First-principles data

According to r2SCAN meta-GGA, AlNbO4 (P2/c) (-2% biaxial strain in the (100) plane) has an energy relative to the unstrained cell of 7.358 meV/atom and a mean in-plane stress, positive in tension of -5.736 GPa. According to DFT (PBEsol), Ca$_{3}$BBiO$_{3}$ (P6$_{3}$/mmc, no. 194) (with the lattice vectors of Ca$_{3}$BSbO$_{3}$) (remark: without LO-TO splitting) has a top optical phonon of 1266 cm⁻¹. At the PET-OMat-S (machine-learned potential) level, c-boron phosphide ((110)-plane biaxial strain: -3%) shows a volume of 11.1 Å³ per atom. Experiment gives unstrained BP (F-43m) a volume of 11.68 Å³/atom (diffraction). According to PBEsol+DMFT, Ti4CuGa (I422) has a largest lasting moment of a d shell in the paramagnet of 0.235 μB, a largest instantaneous moment of a d shell of 1.679 μB and a mass enhancement of the quasiparticles of 1.228.